- ordered W1.5Mo0.5Cr in P4/mmm, (110) slab, 4.3 Å slab: r2SCAN+rVV10 calculated bandgap 0.00 eV
- SrSbO3 in R3: HSE06 calculated bandgap 3.43 eV
- YScInN3 in Pmmn: HSE06 calculated bandgap 2.26 eV
- plutonium(III) iodide in Cmcm, atomically thin sheet, layer count 1: rVV10 (remark: doubtful) calculated bandgap 0.00 eV
- Ba5AgZn4 in P4/mmm, (110) surface, 8.5 Å film: PBEsol calculated bandgap 0.00 eV
- Mg4Pb4Te3SSe4 in P1: r2SCANh calculated bandgap 1.35 eV
- In2CrAlO6 in R3: r²SCAN calculated bandgap 1.88 eV
- Na2LaSbS4 in P2/m: LDA calculated bandgap 1.26 eV
- AuAg2Sn in I-4m2: LDA calculated bandgap 0.00 eV
- In3Al2P5 in C2/m, (010) surface, 3.7 Å film: r2SCAN+SOC calculated bandgap 0.39 eV [observed: In3Al2P5 (alloy, P63mc): band gap 2.23 eV (nanostructure, 300 K, photoluminescence)]
- Hf3SnS8 in P2/m: HSE06+D3(BJ) calculated bandgap 1.36 eV
- BiSF in P6_3mc, (11-20) slab, 6.0 Å slab: r²SCAN calculated bandgap 2.59 eV
- ZrRhCuSi2 in I-4m2: HISS calculated bandgap 0.00 eV
- Ca2ZnNBi in P2_1/m: MS-B86bl (remark: doubtful: the gap is so narrow that the bands may be crossed or inverted) calculated bandgap 0.07 eV
- AgPd7Al in Imm2: r²SCAN calculated bandgap 0.00 eV
- LaFe in R-3m: HSE06 calculated bandgap 0.00 eV
- Sb2O3 in Pccn: r²SCAN calculated bandgap 2.50 eV [observed: optical gap 3.3 eV (orthorhombic)]
- Y2ScGe2 in P4/mbm, (100) slab, 14.5 Å slab: HISS calculated bandgap 0.00 eV
- KNaO in Cmmm: HSE06 calculated bandgap 2.02 eV
- cubic ruthenium diselenide: AM05 calculated bandgap 0.33 eV [observed: band gap 0.9 eV]
- tungsten triselenide in Cmcm: r2SCAN+rVV10 calculated bandgap 0.00 eV
- Ca4As2BrI in R-3m: HSE06 calculated bandgap 2.30 eV
- GaAl4P2Sb2As in C2: B3LYP calculated bandgap 1.94 eV
- Cu3Si2 in R-3m: AM05 calculated bandgap 0.00 eV